Calculations on Hf9C6As4 (space group P-3m1, no. 164) with PBEsol yield an E_f of -0.93 eV/atom. With the study of adsorption in HSE06 (starting from r2SCAN's structures), we obtain for the (0001) surface of CsC8 (space group P6_222, no. 180) (remark: on one of two sides that nearly tie) an oxygen adsorption energy calculated with the HSE06 hybrid functional of 1.33 eV. With r2SCAN+rVV10, we obtain for the (310) surface of Hg5In2Te8 (space group I-4m2, no. 119) (remark: perhaps lowered by a distortion) a specific surface energy of 0.37 J m⁻². Calculations on Cs2Cd3S4 (space group C2, no. 5) with r2SCAN yield a calculated bandgap energy of 1.98 eV. With r2SCAN+rVV10, we obtain for KBiO3 (space group C2/m, no. 12) (spin-restricted) an E_f of -1.28 eV/atom. Calculations on Cu4NiPt4IrTe11I4 (space group C2/m, no. 12) with r2SCAN+rVV10 yield an average volume per atom of 26.2 A^3/atom. With PBEsol, we obtain for Ti4CuAu3 (space group Pmm2, no. 25) a theoretical density of 11.19 g/cm³, an E_hull (compound itself excluded from the hull) of 53 meV atom⁻¹ and a density of states at the Fermi energy of 0.77 per eV per atom. Calculations on Cu3AuZn2 (space group C2/m) with r2SCAN yield an E_f of -0.10 eV/atom. Calculations on SiC (space group R-3m, no. 166) with HSE06 yield a calculated bandgap energy of 2.48 eV. Measurements on SiC (α, P63mc) find a band gap of 3.0 eV (300 K). With r2SCAN, we obtain for Cu3Ti4Te8 (space group P-3m1, no. 164) (remark: the magnetic order is undecided) a maximum local magnetic moment of 0.79 μB, a Js of 0.00 T, a modulus of the electron spin polarization P(EF) of 0.00 % and an energy of the lowest non-ferromagnetic order relative to the ferromagnetic state of -2 meV per magnetic atom. Calculations on Mg2Sc2Zr6C3N7 (space group Cmmm, no. 65) with r2SCAN yield an average volume per atom of 12.0 A^3/atom. With r2SCAN, we obtain for Lu2SiO4(O2) (space group C2/c, no. 15) a net spin moment of 0.00 μB/atom. With r2SCAN, we obtain for Ti16Ge5N12 (space group P-6m2, no. 187) a theoretical density of 5.77 g/cm³, an E_hull (compound itself excluded from the hull) of 24 meV atom⁻¹, an E_coh of 6.15 eV/atom and a density of states at the Fermi energy of 0.44 per eV per atom. Calculations on AlIrTe4 (space group P2/m, no. 10) with r2SCAN+D4 yield an elastic shear modulus of 26 GPa and a Young modulus of 68 GPa. Calculations on B33 HfNi (space group Cmcm, no. 63) with r2SCAN yield an E_f of -0.50 eV/atom. As measured, it has a formation enthalpy of -96.6 kJ/mol (298 K, direct synthesis calorimetry). With r2SCAN+rVV10, we obtain for Sm3AlO6 (space group R-3) an elastic shear modulus of 58 GPa and a Young modulus of 154 GPa. Calculations on the (010) surface of TlBa2InO5 (space group Ima2, no. 46) with r2SCAN yield a valence band maximum below the vacuum level of 5.06 eV. With HSE06+D3, we obtain for AlGeSe (space group R-3m, no. 166) an E_f of -0.54 eV/atom. Calculations on AlWO5 (space group C2/c, no. 15) with r2SCAN+U yield a theoretical density of 5.07 g/cm³ and an E_hull (compound itself excluded from the hull) of 207 meV atom⁻¹. Calculations on the (011) surface of VO[BO2F(OH)] (space group P2_12_12_1, no. 19) with r2SCAN+U+rVV10 (remark: perhaps lowered by a distortion) yield a specific surface energy of 0.44 J m⁻². Calculations on the (110) surface of half-Heusler MgNiSb (space group F-43m, no. 216) (spin-restricted) with r2SCAN+rVV10 yield a work function φ of 4.31 eV. Calculations on NaSr4SiS4 (space group P-42m) with r2SCAN yield an E_f of -1.95 eV/atom. With r2SCAN, we obtain for PbTi3O7 (space group P2_1/m, no. 11) a net spin moment of 0.00 μB/atom. Calculations on a neutral N vacancy in ScNiBN (space group P4/nmm, no. 129) (under nitrogen-rich conditions) with r2SCAN yield an E_f of 3.33 eV. Calculations on the (0001) surface of Li2PbTeO6 (space group R3) with r2SCAN+rVV10 yield a specific surface energy of 0.41 J m⁻². Calculations on Mg2OSe (space group Pmmn, no. 59) with r2SCAN yield a bulk modulus B0 of 90 GPa. With r2SCAN, we obtain for the (02-21) surface of Ca3Ge2 (space group R-3, no. 148) (remark: may be polar) a specific surface energy of 0.77 J m⁻². With PBEsol, we obtain for the (001) surface of YHf3N5 (space group Cmcm, no. 63) a specific surface energy of 1.74 J m⁻². With r2SCAN+rVV10 with independent particles and G0W0's gap, at long wavelengths, we obtain for Cd(OH)Cl (space group P63mc) (gap: G0W0, wavelength: 589, thickness: 500) an index of refraction n(λ → ∞) at the independent-particle level of 1.78 and a zero-frequency birefringence at the independent-particle level of 0.011. With r2SCAN+rVV10, we obtain for SnSbTeSeI (space group P321, no. 150) a theoretical density of 5.64 g/cm³, an E_hull (compound itself excluded from the hull) of 24 meV atom⁻¹ and an E_coh of 2.91 eV/atom. With r2SCAN, we obtain for Sc17RuTaMo2O36 (space group P1, no. 1) a bulk modulus B0 of 175 GPa. With r2SCAN, we obtain for the (100) surface of Sc4HfSiO4(AsO4)4 (space group Imma, no. 74) a specific surface energy of 0.65 J m⁻².